Calculated properties

Crystal & Space group & Case & Theory & Remark & Largest local magnetic moment (spin contribution) [μB] & expt. \\
\hline
NaRuBi2O6 & P21/c & (001) surface, 16.0 Å film & r²SCAN & not the ground state & 1.715 & - \\
trigonal SrMn2F6 & P-31m & (10-11) surface plane, 10.5 Å thick & optB88-vdW & - & 4.614 & - \\
gadolinium oxide & - & thin (0001)-oriented layer, t ≈ 12 Å, outermost O atoms replaced with Se & LDA (VWN) & - & 6.875 & - \\
triclinic copper(II) tantalate & P-1 & (001) surface plane, 5.9 Å thick & rMS-RPBEl & not the ground state & 0.685 & - \\
tetragonal Cs2TeI4 & I4/mmm & neutral vacancy on the tellurium sublattice, 28 atoms per supercell & r2SCAN+D3(BJ)-ATM & - & 0.230 & - \\
orthorhombic tantalum pentoxide & Cmmm & substitutional ruthenium impurity at the tantalum site, 1-in-8 replacement & GGA-PBEsol & doubtful: differences from other cells or methods may come from unequal k-meshes, smearings or other settings & 1.481 & - \\
rhombohedral potassium hexafluoroosmate(V) & R-3 & (11-20) surface plane, 7.5 Å thick & optPBE-vdW & - & 2.194 & - \\
double perovskite cesium sodium iron chloride & Fm-3m & - & r2SCAN+rVV10 & - & 4.072 & ordered moment = 3.4 μB (for Fe, 1.5 K, neutron powder diffraction) \\